First-principles data

hexagonal ILiO3 (P63) by PET-OMat-S+D3(BJ) (machine-learned potential) -> V/N 13 Å3/atom; vs experiment: volume 13.44 Å³/atom (diffraction)